{"formula": "ZrTiAs2", "sg": "P-6m2", "xc": "DFT (PBEsol)", "lowest optical phonon at the zone centre (negative if imaginary) [cm⁻¹]": 105.6}
{"formula": "tiemannite (mercury selenide)", "xc": "r2SCAN meta-GGA", "volume [Å³/atom]": 30, "lab value": "volume 28.07 Å³/atom (diffraction)"}
{"formula": "CdGa2SiAs4", "sg": "I-42m", "xc": "DFT-LDA", "volume [Å³/atom]": 23}
{"formula": "La₃ZnIn₂", "sg": "#123", "case": "(001) biaxial strain, ε = +2.25%", "xc": "r2SCAN meta-GGA", "density of states within about 0.2 eV of the Fermi level [states/eV per atom]": 0.838, "energy relative to the unstrained cell [meV/atom]": 5.228, "mean in-plane stress, positive in tension [GPa]": 1.225}
{"formula": "NaLi₂Se₉", "sg": "#44", "xc": "r2SCAN+D3(BJ)-ATM", "energy of formation [eV/atom]": -0.5}
{"formula": "ordered Mg₀.₅Cd₀.₅Sc₄Zr", "sg": "#139", "case": "(110) in-plane biaxial strain of +1.6%, no out-of-plane cell relaxation", "xc": "PET-OMat-S (machine-learned potential)", "remark": "without LO-TO splitting", "top optical phonon [cm-1]": 229}
{"formula": "MgSnO₃ (magnesium metastannate)", "sg": "#155", "xc": "DFT (PBEsol)", "calculated smallest direct gap [eV]": 2.388}
{"formula": "ordered ZnSe₀.₂₅S₀.₅Te₀.₂₅", "sg": "#82", "case": "(100) biaxial strain, ε = +2%", "xc": "DFT (PBEsol)", "lowest optical phonon at the zone centre (negative if imaginary) [cm⁻¹]": 70.71, "mean electronic relative permittivity": 7.312, "long-wavelength refractive index (mean over directions)": 2.704}